Relaxed structures from a DFT study of Rh on Sr's site in SrTiO3 (Pm-3m)

They can include metastable forms and reference structures, such as a clean host or a free molecule. Learned potentials proposed many of the starting structures, and made any amorphous part.

A periodic cell (O36RhSr11Ti12, charge +1), relaxed in DD-RSH-CAM with forces of up to 0.25 eV/Å left:
60
Lattice="3.9067 7.8133 3.9067 3.9067 3.9067 -7.8133 -3.9067 7.8133 -3.9067" pbc="T T T"
O 2.026 11.692 -9.67
O 0.027 9.681 -9.645
Sr 0.005 11.69 -7.857
O 1.794 13.742 -7.852
Rh 3.176 4.648 -7.822
O 2.059 9.67 -7.8
O 3.918 5.737 -6.236
O 0.029 9.755 -5.972
O 3.934 13.648 -6.014
Ti 1.955 9.797 -5.929
O 1.958 11.711 -5.945
Ti 1.886 13.671 -5.878
Ti 5.857 9.739 -5.776
Ti -1.923 9.75 -5.811
O 3.941 9.815 -5.793
O 0.02 13.658 -5.762
O 1.962 15.61 -5.759
O 0.059 5.815 -5.749
Ti 1.886 5.928 -5.749
O 2.014 7.789 -5.745
O 5.996 11.72 -5.491
O 1.846 2.078 -3.903
O 2.108 5.709 -3.948
O -1.96 5.874 -3.907
Sr -0.021 7.821 -3.893
Sr 3.906 7.838 -3.866
O 5.9 9.503 -3.904
O -1.672 9.718 -3.909
O 1.889 9.846 -3.895
Sr 0.007 11.721 -3.912
Sr 3.86 11.732 -3.905
O 2.062 13.578 -3.915
O 5.745 13.791 -3.914
Sr 3.861 15.653 -3.918
O 6.005 11.719 -2.316
O 1.986 7.797 -2.069
O 0.027 13.594 -2.057
O 2.042 15.606 -2.079
Ti -2.018 5.926 -2.039
O 0.046 5.858 -2.029
Ti -1.936 9.749 -2.023
Ti 5.866 9.741 -1.992
Ti 1.962 9.778 -2.02
O 3.945 9.798 -2.038
Ti 1.922 5.866 -1.876
O 1.978 11.687 -1.861
Ti 1.878 13.71 -1.947
O 1.94 3.895 -1.842
O 0.025 9.758 -1.819
O 0.017 1.82 -1.597
Sr -0.045 7.802 -0.052
Sr -0.023 11.732 -0.055
Sr -0.003 3.95 -0.019
O 1.897 6.009 0.023
Sr 3.937 7.8 0.035
O 2.123 9.608 0.039
Sr 3.874 11.75 -0.003
O 1.926 3.887 1.845
Ti 1.874 9.835 1.83
O 2.013 11.673 1.838

A periodic cell (O36RhSr11Ti12, net moment 1 μB), relaxed in DD-RSH-CAM with forces of up to 0.16 eV/Å left:
60
Lattice="3.9067 7.8133 3.9067 3.9067 3.9067 -7.8133 -3.9067 7.8133 -3.9067" pbc="T T T"
O 2.035 11.69 -9.659
O 0.033 9.68 -9.647
Sr -0.014 11.706 -7.868
Rh 3.242 4.581 -7.822
O 2.06 9.665 -7.799
O 1.797 13.741 -7.846
O 3.948 5.754 -6.192
O 0.041 9.759 -5.972
O 3.923 13.644 -6.035
Ti 1.955 9.793 -5.917
O 1.967 11.711 -5.948
Ti 1.901 13.674 -5.88
Ti 5.785 13.744 -5.901
Ti 1.88 5.924 -5.835
Ti -1.936 9.742 -5.812
Ti 5.864 9.747 -5.791
O 3.941 9.802 -5.791
O 0.019 13.653 -5.768
O 1.956 15.599 -5.757
O 0.041 5.807 -5.726
O 2.012 7.801 -5.722
O 5.977 11.686 -5.54
O 2.103 5.719 -3.959
O 1.852 2.074 -3.904
O -1.968 5.888 -3.906
Sr 0.001 7.811 -3.896
Sr 3.894 7.827 -3.883
O 5.889 9.489 -3.905
O -1.654 9.724 -3.911
O 1.892 9.852 -3.884
Sr 0.012 11.72 -3.914
Sr 3.867 11.739 -3.908
O 2.061 13.573 -3.909
O 5.595 13.931 -3.912
Sr 3.843 15.671 -3.921
O 5.982 11.689 -2.266
O 1.99 7.798 -2.063
O 0.03 13.589 -2.062
O 2.044 15.604 -2.081
Ti -2.012 5.921 -2.038
O 0.047 5.857 -2.037
Ti -1.951 9.748 -2.024
Ti 1.956 9.776 -1.992
O 3.946 9.79 -2.028
Ti 5.864 9.752 -1.998
O 1.946 3.895 -1.853
Ti 1.931 5.855 -1.909
Ti 1.887 13.705 -1.939
O 0.039 9.755 -1.812
O 1.982 11.691 -1.848
O 0.05 1.841 -1.644
Sr -0.011 3.946 -0.016
O 1.9 5.995 0.012
Sr -0.023 7.803 -0.041
Sr 3.916 7.813 0.037
Sr -0.016 11.715 -0.046
Sr 3.879 11.745 -0.001
O 2.118 9.612 0.054
O 1.939 3.876 1.84
O 2.026 11.687 1.816

A periodic cell (O36RhSr11Ti12, charge -1), relaxed in DD-RSH-CAM with forces of up to 0.18 eV/Å left:
60
Lattice="3.9067 7.8133 3.9067 3.9067 3.9067 -7.8133 -3.9067 7.8133 -3.9067" pbc="T T T"
Ti 1.885 9.798 -9.819
Ti 1.871 13.637 -9.81
O 0.071 9.676 -9.668
O 2.121 5.967 -7.81
O -1.914 9.737 -7.818
O 2.019 9.737 -7.789
Sr -0.01 11.704 -7.823
Sr 3.873 11.71 -7.805
O 2.027 13.702 -7.786
O 0.092 5.828 -5.912
Ti 1.94 5.86 -5.859
O -1.864 7.807 -5.902
Ti 1.896 9.736 -5.905
Ti 5.843 9.743 -5.874
O 0.045 9.753 -5.884
O 1.939 11.726 -5.878
O 0.034 13.708 -5.889
Ti 1.906 13.689 -5.896
O 1.989 7.826 -5.833
Ti -2.024 9.726 -5.846
O 3.968 9.805 -5.806
O 3.978 13.643 -5.807
O 1.993 15.622 -5.84
O 2.111 3.91 -5.744
O 3.97 5.952 -5.734
O -1.857 5.831 -3.908
O 1.948 5.901 -3.896
Sr -0.048 7.814 -3.915
Sr 3.876 7.839 -3.909
O 6.004 9.676 -3.898
O -1.883 9.814 -3.906
O 1.938 9.757 -3.891
Sr -0.069 11.712 -3.924
Sr 3.49 11.727 -3.906
Rh 6.183 11.728 -3.891
O 1.946 13.68 -3.909
Sr 3.869 15.594 -3.922
O 0.066 2.047 -2.051
O -1.906 3.896 -1.984
O 2.02 3.923 -1.97
Ti 1.909 5.844 -1.972
O 3.983 9.794 -1.97
O -1.916 11.733 -1.97
O 0.052 13.597 -2.02
O 0.048 5.856 -1.939
O -1.876 7.813 -1.879
O 1.987 7.826 -1.926
O 0.038 9.764 -1.94
Ti 1.884 9.753 -1.947
Ti 5.855 9.752 -1.928
O 1.97 11.712 -1.929
Ti 1.855 13.72 -1.923
Sr -0.002 3.9 -0.027
O 1.976 5.841 0.003
Sr 3.894 7.806 0.008
O 1.969 9.771 0
Sr -0.012 11.732 -0.021
Sr 3.871 11.727 -0.025
O 2.1 7.814 1.87
Ti 1.953 9.794 1.934

A periodic cell (O36RhSr11Ti12, charge +3, net moment 2 μB), relaxed in DD-RSH-CAM with forces of up to 0.19 eV/Å left:
60
Lattice="3.9067 7.8133 3.9067 3.9067 3.9067 -7.8133 -3.9067 7.8133 -3.9067" pbc="T T T"
O 0.026 9.723 -9.668
O 2.019 11.72 -9.678
O 1.787 13.734 -7.884
O 1.865 5.985 -7.829
O 2.038 9.701 -7.799
Sr 3.884 11.692 -7.831
Sr -0.005 11.661 -7.742
O 3.949 5.524 -6.395
O 0.039 9.7 -5.972
O 3.94 13.625 -6.004
Ti 1.968 9.796 -5.925
O 1.935 11.705 -5.928
O 0.025 5.86 -5.756
O 2.112 7.753 -5.794
Ti 5.827 9.621 -5.758
O 3.95 9.872 -5.814
O 0.023 13.668 -5.791
Ti 1.881 13.666 -5.83
O 1.977 15.613 -5.777
Ti 1.795 5.928 -5.74
Ti -1.886 9.775 -5.727
O 6.041 11.731 -5.407
O 2.111 5.681 -3.98
Rh 7.044 12.42 -3.988
Sr -0.018 3.953 -3.885
O -1.976 5.888 -3.905
Sr 0.005 7.833 -3.874
O 5.886 9.486 -3.928
O -1.646 9.726 -3.919
O 1.895 9.815 -3.893
Sr 0.034 11.739 -3.911
Sr 3.793 11.726 -3.908
O 2.036 13.598 -3.93
Sr 3.825 15.681 -3.907
Sr 3.896 7.817 -3.834
O 5.976 11.743 -2.408
O 1.97 7.786 -2.058
O 1.98 15.601 -2.081
O 0.042 5.85 -2.024
Ti -2.026 5.959 -2.035
Ti 2.047 9.816 -2.023
O 3.94 9.792 -2.045
O 0.002 13.565 -2.041
O 1.946 3.861 -1.869
Ti 1.922 5.91 -1.858
Ti -1.769 9.741 -1.926
Ti 5.887 9.71 -1.943
O 1.996 11.681 -1.874
Ti 1.832 13.751 -1.914
O 0.028 9.788 -1.793
O -0.001 1.828 -1.564
Sr -0.015 4.044 -0.087
O 5.769 9.889 -0.064
O 1.91 5.993 0.01
Sr 3.95 7.808 0.027
O 2.143 9.609 0.046
Sr 0.003 11.777 -0.008
O 1.824 3.853 1.823
Ti 1.853 9.904 1.802
O 1.991 11.704 1.841

A periodic cell (O36RhSr11Ti12, net moment 1 μB), relaxed in HSE06 with forces of up to 0.13 eV/Å left:
60
Lattice="3.9067 7.8133 3.9067 3.9067 3.9067 -7.8133 -3.9067 7.8133 -3.9067" pbc="T T T"
O 0.034 10.089 -9.898
Ti 1.955 13.63 -9.75
O 1.947 9.857 -7.859
O 1.938 13.58 -7.853
Sr -0.015 7.811 -7.796
Sr -0.002 11.699 -7.772
Sr 3.895 11.71 -7.798
O 3.939 5.534 -5.978
O 2.121 7.775 -6.04
O 2.118 15.674 -6.046
O 0.036 6.022 -5.931
O 0.046 9.652 -5.891
O 3.929 9.864 -5.857
O 3.939 13.58 -5.869
Ti 1.877 5.887 -5.791
Ti -2.005 9.698 -5.782
Ti 1.94 9.758 -5.845
O 1.883 11.726 -5.8
Ti 1.952 13.668 -5.834
O 5.714 7.816 -5.73
O 5.727 15.623 -5.742
O 1.96 9.644 -3.953
O 5.97 10.093 -3.955
O 5.977 13.348 -3.954
O 1.976 13.789 -3.967
O 2.015 17.424 -3.956
O 1.997 6.03 -3.945
Sr -0.022 7.826 -3.896
Sr 3.886 7.808 -3.883
O -1.876 9.916 -3.94
Sr 0.011 11.706 -3.914
Sr 3.868 11.723 -3.898
Sr -0.049 3.898 -3.847
Rh 7.13 11.719 -3.231
O 2.088 3.915 -2.111
O 2.098 11.728 -2.101
O 0.032 2.091 -2.045
O 0.027 5.722 -1.982
O 3.935 5.986 -1.971
O -1.658 7.816 -2.005
O 3.934 9.605 -2.01
O 0.027 9.919 -1.972
O 0.021 13.522 -2.044
Ti 1.942 5.818 -1.914
Ti -1.94 5.907 -1.941
O 1.846 7.822 -1.859
Ti 5.795 9.735 -1.876
Ti 1.915 9.763 -1.926
Ti 1.89 13.685 -1.891
O 1.918 15.628 -1.925
O 5.593 11.725 -1.695
Sr 0.009 3.858 -0.006
O 1.962 5.708 -0.039
Sr 3.906 7.783 0.026
O 1.976 9.912 -0.044
Sr 0.01 11.753 -0.004
O 2.037 13.526 -0.043
O 1.998 7.81 1.646
Ti 1.961 9.71 1.949
Ti 1.955 5.893 1.955

A periodic cell (O36RhSr11Ti12, charge +2, atomic moments summing to 0.9 μB), relaxed in r2SCAN with forces of up to 0.16 eV/Å left:
60
Lattice="3.9067 7.8133 3.9067 3.9067 3.9067 -7.8133 -3.9067 7.8133 -3.9067" pbc="T T T"
O 0.003 9.683 -9.612
O 2.004 11.701 -9.641
Sr 3.86 11.696 -7.855
O 2.059 9.651 -7.811
Sr 0.019 11.681 -7.842
O 1.749 13.761 -7.846
O 3.91 5.718 -6.3
O 0.019 9.746 -5.997
O 1.938 11.713 -5.968
O 3.914 13.63 -6.03
Ti 1.956 9.806 -5.905
Ti 1.882 13.669 -5.868
Ti 5.849 9.702 -5.796
Ti -1.902 9.756 -5.82
O 3.925 9.841 -5.764
O 0.032 5.811 -5.733
Ti 1.865 5.939 -5.735
O 2.023 7.79 -5.733
O -0.009 13.652 -5.734
O 1.952 15.602 -5.722
O 5.994 11.708 -5.418
O 1.807 2.094 -3.887
O 2.127 5.671 -3.937
Sr -0.032 7.816 -3.889
Sr 3.899 7.837 -3.859
O 5.903 9.48 -3.89
O -1.653 9.709 -3.897
O 1.852 9.852 -3.902
Sr 0.007 11.724 -3.909
Sr 3.821 11.722 -3.893
Rh 7.083 12.446 -3.908
O 2.06 13.56 -3.909
O 5.715 13.796 -3.909
Sr 3.858 15.648 -3.908
O 6 11.713 -2.365
O 0.017 5.859 -2.057
O 1.965 7.794 -2.091
O -0.004 13.59 -2.07
O 2.02 15.604 -2.09
Ti -2.011 5.927 -2.011
Ti -1.902 9.739 -1.999
Ti 5.869 9.716 -1.984
Ti 1.968 9.778 -2.002
O 3.93 9.808 -2.047
Ti 1.926 5.867 -1.88
Ti 1.866 13.712 -1.924
O 1.905 3.887 -1.818
O 0.015 9.766 -1.772
O 1.966 11.685 -1.832
O 0.011 1.804 -1.521
Sr -0.002 3.976 -0.014
O 1.861 6.039 0.042
Sr 3.948 7.773 0.03
O 2.155 9.557 0.046
Sr -0.012 11.746 -0.035
Sr 3.869 11.746 0.004
O 1.891 13.715 0.004
O 1.884 3.88 1.834
Ti 1.854 9.84 1.831
O 2.003 11.674 1.833

A periodic cell (O36RhSr11Ti12, atomic moments summing to 0.9 μB), relaxed in r2SCAN:
60
Lattice="3.9067 7.8133 3.9067 3.9067 3.9067 -7.8133 -3.9067 7.8133 -3.9067" pbc="T T T"
O 0.027 10.084 -9.892
Sr -0.005 7.822 -7.799
O 1.939 9.867 -7.84
Sr 0.01 11.718 -7.786
Sr 3.902 11.73 -7.811
O 1.928 13.574 -7.833
O 3.93 5.544 -5.973
O 2.131 7.777 -6.037
O 2.127 15.672 -6.039
O 0.024 6.03 -5.931
O 0.03 9.639 -5.875
Ti 1.952 9.768 -5.875
O 3.925 13.573 -5.855
Ti 1.973 13.683 -5.855
Ti 1.893 5.889 -5.811
Ti -1.98 9.753 -5.802
O 3.919 9.876 -5.848
O 1.861 11.722 -5.781
O 5.696 7.813 -5.709
O 5.712 15.626 -5.726
Sr -0.046 3.915 -3.857
O 1.993 6.037 -3.935
Sr -0.019 7.84 -3.907
Sr 3.891 7.819 -3.888
O 1.953 9.638 -3.934
O -1.876 9.935 -3.923
O 5.959 10.088 -3.939
Sr 0.023 11.728 -3.923
Sr 3.872 11.741 -3.916
O 5.975 13.363 -3.947
O 1.963 13.803 -3.946
O 2.018 17.417 -3.939
Rh 7.126 11.725 -3.232
O 2.096 3.899 -2.117
O 2.106 11.718 -2.102
O 0.021 2.11 -2.043
O 0.025 5.7 -1.968
Ti -1.925 5.91 -1.972
O 3.924 5.995 -1.957
O -1.655 7.817 -1.999
O 3.925 9.595 -2.001
Ti -1.938 9.744 -1.957
Ti 1.938 9.8 -1.962
O 0.015 9.926 -1.96
O 0.009 13.508 -2.032
Ti 1.96 5.865 -1.93
Ti 5.813 9.751 -1.892
Ti 1.896 13.731 -1.914
O 1.89 15.626 -1.904
O 1.832 7.807 -1.842
O 5.582 11.724 -1.692
Sr 0.018 3.872 -0.014
O 1.958 5.69 -0.027
Sr 3.915 7.81 0.017
O 1.967 9.92 -0.035
Sr 0.019 11.764 -0.017
O 2.036 13.521 -0.028
O 1.997 7.81 1.645
Ti 1.962 5.9 1.94
Ti 1.983 9.733 1.926
